Calculated properties

[r2SCAN meta-GGA] ZrSi2O6 (C222, #21): unit-cell edge length a = 5.165 angstrom, b lattice parameter = 9.915 angstrom, lattice constant c = 5.999 angstrom, volumetric mass density = 2.631 g/cm3, mean NN distance = 1.653 angstrom, shortest Zr nearest-neighbour distance = 1.953 angstrom
[HSE06@PBE] HfSnSi2O8 (I-4m2): calculated bandgap = 4.41 eV
[DFT (PBEsol)] ZnBiSbTe4, 2D slab: ionization potential = 4.77 eV
[DFT (PBEsol)] NbMnCo3Cu3 (P-4m2, #115): volumetric mass density = 9.112 g/cm3, mean NN distance = 2.525 angstrom, unit-cell edge length a = 3.596 angstrom, lattice constant c = 7.260 angstrom, average distance from the Mn site to its 12 nearest neighbors = 2.534 angstrom
[DFT (PBEsol)] Ga3AlAs4 (Cm, #8), -0.5% biaxial strain in the (001) plane: lowest q = 0 optical phonon frequency ν_opt (minus sign if imaginary) = 58.50 cm^-1
[AM05] K2MoCl3Br3 (R3m, #160): net magnetic moment μ = 0.22 μB/atom
[DFT (PBE)] In3BN4 (Cmc21): compression modulus = 145 GPa
[DFT (PBE)] GaIn2BN4 (P3m1, #156): hole effective mass (harmonic mean over directions) = 0.286 m₀
[GFN1-xTB (tight binding)] TaMo3S8 (Pmm2, #25), -0.8% uniaxial strain along [001] (remark: doubtful: it relaxed to a cell whose proportions differ from the given one's by over 8%): V/N = 17.3 A^3/atom
[DFT-LDA] Mo3VS7Se (P3m1, #156), -1.5% biaxial strain in the (0001) plane, other dimensions held (remark: doubtful): E_strain = 7.205 meV atom⁻¹, mean in-plane normal stress in the tension-positive convention = -4.555 GPa
[r2SCAN meta-GGA] CuSbCl4 (P2/m, #10): me* = 0.67 m₀
[PET-OMat-S (machine-learned potential)] rock-salt SnSb (Fm-3m, #225): Hill-averaged shear modulus GH = 25.29 GPa, Young's modulus (Voigt–Reuss–Hill average) = 64.56 GPa, single-crystal elastic constant C11 = 123.9 GPa, single-crystal elastic constant C12 = 10.25 GPa, single-crystal elastic constant C44 = 13.67 GPa, Poisson's ratio (Hill) = 0.277
[DFT-LDA] WZrC2 (R-3m, #166), on the lattice of WTiC2: density of electronic states g(E) within roughly 0.2 eV on either side of the Fermi level = 0.251 states/eV per atom, ⟨vF⟩ = 6.872 10⁵ m/s
[DFT (PBE)] HfTiAs2Br2, 2D slab, +1% biaxial strain in its plane (remark: doubtful): ionization potential = 5.22 eV
[PET-OMat-S (machine-learned potential)] Co2Pd4Ge2Si (Pm): enthalpy of formation = -0.39 eV/atom
[PET-OMat-S (machine-learned potential)] NiPt (R-3m, #166): V/N = 13.5 A^3/atom
[optB88-vdW] HfSi5C6 (P3m1): calculated Eg^dir = 1.268 eV
[GFN1-xTB (tight binding)] Si5Ge3 (P-43m), at 2 GPa: lowest q = 0 optical phonon frequency ν_opt (minus sign if imaginary) = 72.06 cm^-1
[PBE+D3(BJ)] cristobalite-type GeO2 (P4_12_12, #92), +2.4% biaxial strain in the (001) plane: V/N = 15.1 A^3/atom [experimental value: unstrained GeO2 (P42/mnm): volume = 9.26 Å³/atom (diffraction)]
[PET-OMAD-S (machine-learned potential)] Ge3SiO8 (Cmmm, #65), +3% biaxial strain in the (001) plane, other dimensions held: E_strain = 21.66 meV atom⁻¹, mean in-plane normal stress in the tension-positive convention = 11.69 GPa
[r2SCAN meta-GGA] InCoO2 (P4_12_12, #92): net magnetic moment μ = 0.00 μB/atom
[HSE06 hybrid DFT] GeSi2C3 (P3m1, #156), on the lattice of SnSi2C3: calculated Eg^dir = 4.184 eV
[DFT (PBEsol)] cubic SrTiO3 (Pm-3m) (remark: doubtful): lowest q = 0 optical phonon frequency ν_opt (minus sign if imaginary) = -69.99 cm^-1
[r2SCAN meta-GGA] Ta2VCN2 (Pm): density of electronic states g(E) within roughly 0.2 eV on either side of the Fermi level = 0.265 states/eV per atom
[DFT (PBEsol)] CaAl2ZrO6 (Imm2), on the lattice of PbAl2ZrO6: calculated Eg^dir = 3.493 eV
[PBE0@PBE] Al6Se5S, 2D slab: calculated bandgap = 3.44 eV
[r2SCAN meta-GGA] CsCl-type CoSi (Pm-3m, #221): single-crystal elastic constant C12 = 172.8 GPa, single-crystal elastic constant C44 = 99.53 GPa, largest atomic spin magnetic moment = 0.943 μB, Poisson's ratio (Hill) = 0.326, polycrystalline longitudinal elastic wave velocity vl = 6.981 km/s, transverse elastic wave velocity in the polycrystal = 3.546 km/s
[DFT-LDA] InGaSe2 (R3m), -2.4% biaxial strain in the (0001) plane, other dimensions held: lowest q = 0 optical phonon frequency ν_opt (minus sign if imaginary) = 47.83 cm^-1
[MACE-MPA-0 (machine-learned potential)] Ba2NbZrO6 (P4/mmm, #123) (remark: without LO-TO splitting): highest phonon wavenumber at q = 0 (without LO–TO splitting) = 586 cm^-1
[DFT (PBEsol)] InAl2As2Bi (P3m1), on the lattice of InAl2As2Sb: single-crystal elastic constant C33 = 103.5 GPa, single-crystal elastic constant C44 = 15.32 GPa, Poisson's ratio (Hill) = 0.352, polycrystalline longitudinal elastic wave velocity vl = 3.846 km/s, transverse elastic wave velocity in the polycrystal = 1.836 km/s, elastic Debye temperature θD = 206.2 K
[r2SCAN+rVV10] Hg2Sn (Fm-3m) (remark: without LO-TO splitting): highest phonon wavenumber at q = 0 (without LO–TO splitting) = 84 cm^-1
[MACE-MPA-0 (machine-learned potential)] Ag2CuSn (Pmn2_1, #31), +0.8% biaxial strain in the (100) plane: E_strain = 0.528 meV atom⁻¹, mean in-plane normal stress in the tension-positive convention = 0.588 GPa